Simulation summary

- ScRuB4 (Cmmm): r²SCAN formation enthalpy -0.68 eV per atom
- Y3Fe7Al2 (R-3m): r²SCAN formation enthalpy -0.13 eV per atom
- La2InGa (Fm-3m): r²SCAN formation enthalpy -0.61 eV per atom
- TaVWRu (F-43m): r²SCAN formation enthalpy -0.23 eV per atom
- FrEuSiS4 (P212121): r2SCAN+rVV10 formation enthalpy -1.51 eV per atom
- RaEuCuFeO5 (P4mm): r2SCAN+U formation enthalpy -2.25 eV per atom
- Rb4AgI5 (I4): r2SCAN+rVV10 formation enthalpy -1.38 eV per atom
- Yb3Si5 (P-62m): r²SCAN formation enthalpy -0.59 eV per atom; vs experiment: formation enthalpy = -330 kJ/mol, or -0.428 eV/atom (298 K, Knudsen effusion mass spectrometry and weight loss)
- K3Ag(SCN)4 (P21/c): r²SCAN formation enthalpy -0.35 eV per atom
- NaUF6 (Fm-3m): r2SCAN+U formation enthalpy -3.62 eV per atom
- MgRu2Al10 (Cmcm): r²SCAN formation enthalpy -0.37 eV per atom
- ZrIrPt2 (P4/mmm): r²SCAN formation enthalpy -0.98 eV per atom